Computed values

## hexagonal Sc4InSnC2 [P-6m2, hexagonal]
SevenNet-l3i5 (machine-learned potential) results
remark: without LO-TO splitting
ω_max(Γ): 513 cm^-1

## triclinic Ag2HgCl3I [P1, triclinic]
r2SCAN meta-GGA results
remark: without LO-TO splitting
ω_max(Γ): 235 cm^-1

## YCu4Zn2 [I4/mmm], +0.75% biaxial strain in the (001) plane
SevenNet-0 (machine-learned potential) results
remark: without LO-TO splitting
ω_max(Γ): 248 cm^-1

## tetragonal MoIr2Cu [I4/mmm, tetragonal]
MACE-MPA-0 (machine-learned potential) results
remark: without LO-TO splitting
ω_max(Γ): 196 cm^-1

## monoclinic Mo3Se4TeS [Cm, monoclinic]
r2SCAN+rVV10 results
remark: without LO-TO splitting
ω_max(Γ): 425 cm^-1

## rhombohedral ordered In0.8Ga0.2As0.2Sb0.8 [R3m, rhombohedral], at 6 GPa
PET-OMat-S (machine-learned potential) results
remark: without LO-TO splitting
ω_max(Γ): 228 cm^-1

## tetragonal ordered Ga0.2Al0.8As [I-4m2, tetragonal]
PET-OMAD-S+D3(BJ) (machine-learned potential) results
remark: without LO-TO splitting
ω_max(Γ): 398 cm^-1

## monoclinic Cs2CaCd2Se4 [C2/m, monoclinic], -3% (010) biaxial strain
r2SCAN meta-GGA results
remark: without LO-TO splitting
ω_max(Γ): 215 cm^-1

## monoclinic ordered In0.25Ga0.5Al0.25Sb [C2/m, monoclinic]
r2SCAN meta-GGA results
remark: without LO-TO splitting
ω_max(Γ): 214 cm^-1

## tetragonal BaSrCa2P2O [I4mm, tetragonal]
DFT (PBEsol) results
remark: without LO-TO splitting
ω_max(Γ): 384 cm^-1

## rhombohedral FrFeF6 [R-3, rhombohedral], in the FrOsF6 lattice
HSE06 hybrid DFT results
remark: without LO-TO splitting
ω_max(Γ): 681 cm^-1

## trigonal ZrPt2S2Se4 [P3m1, trigonal]
rVV10 results
remark: without LO-TO splitting
ω_max(Γ): 299 cm^-1

## tetragonal ZrAuAl2 [P4/mmm, tetragonal]
HSE06 hybrid DFT results
remark: without LO-TO splitting
ω_max(Γ): 325 cm^-1

## monoclinic CaO4 [P2/m, monoclinic]
DFT-LDA results
remark: without LO-TO splitting
ω_max(Γ): 1406 cm^-1

## tetragonal SrCuNiP2 [I-4m2, tetragonal]
PET-OMat-S (machine-learned potential) results
remark: without LO-TO splitting
ω_max(Γ): 300 cm^-1

## In4AsBi3 [P-43m], on the lattice of Ga4AsBi3
SevenNet-0 (machine-learned potential) results
remark: without LO-TO splitting
ω_max(Γ): 225 cm^-1

## monoclinic ZnCd2C3N6 [C2/m, monoclinic], at 16 GPa
r2SCAN meta-GGA results
remark: without LO-TO splitting
ω_max(Γ): 2154 cm^-1

## Cs3KAu2P2 [Pm], on the lattice of Cs3KAg2P2
r2SCAN meta-GGA results
remark: without LO-TO splitting
ω_max(Γ): 303 cm^-1

## Ga5SbAs4 [I-4]
r2SCAN meta-GGA results
remark: without LO-TO splitting
ω_max(Γ): 261 cm^-1

## 3R-AgGaO2, +1% [11-20] uniaxial strain
HSE06 hybrid DFT results
remark: without LO-TO splitting
ω_max(Γ): 673 cm^-1
experiment: unstrained AgGaO2 (3-layer polytype, R-3m): highest zone-centre phonon = 674 cm⁻¹ (powder, Raman)

## orthorhombic Hf2TiGeO8 [Cmmm, orthorhombic]
DFT (PBEsol) results
remark: without LO-TO splitting
ω_max(Γ): 799 cm^-1

## Hf3Mo [Immm]
HSE06 hybrid DFT results
remark: without LO-TO splitting
ω_max(Γ): 209 cm^-1

## tetragonal Nb2VAu [P4/mmm, tetragonal]
DFT (PBEsol) results
remark: without LO-TO splitting
ω_max(Γ): 261 cm^-1

## rhombohedral Na2ScInBr6 [R3, rhombohedral]
optPBE-vdW results
remark: without LO-TO splitting
ω_max(Γ): 224 cm^-1

## rhombohedral LuInS2 [R3m, rhombohedral], in the LuInSe2 lattice
DFT (PBEsol) results
remark: without LO-TO splitting
ω_max(Γ): 256 cm^-1

## hexagonal BaAl2O4 [P6_322, hexagonal], -1.5% [1-100] uniaxial strain
r2SCAN meta-GGA results
remark: without LO-TO splitting
ω_max(Γ): 968 cm^-1

## rhombohedral AgNO3 [R-3c, rhombohedral], +3% shear, axes [0001] and [11-20]
DFT (PBEsol) results
remark: without LO-TO splitting
ω_max(Γ): 1297 cm^-1

## tetragonal Mg2NbAg3 [P4/mmm, tetragonal]
DFT (PBEsol) results
remark: without LO-TO splitting
ω_max(Γ): 235 cm^-1

## Ga2AlNP2 [P3m1], +2% biaxial strain in the (0001) plane
r2SCAN meta-GGA results
remark: without LO-TO splitting
ω_max(Γ): 695 cm^-1

## tetragonal PbSi4C5 [I-4, tetragonal]
PET-OMAD-S (machine-learned potential) results
remark: without LO-TO splitting
ω_max(Γ): 810 cm^-1

## IrNiIn4 [P4/mmm], on the lattice of IrNiSn4
DFT (PBEsol) results
remark: without LO-TO splitting
ω_max(Γ): 176 cm^-1

## Ga3NP2 [Pmm2]
DFT (PBEsol) results
remark: without LO-TO splitting
ω_max(Γ): 581 cm^-1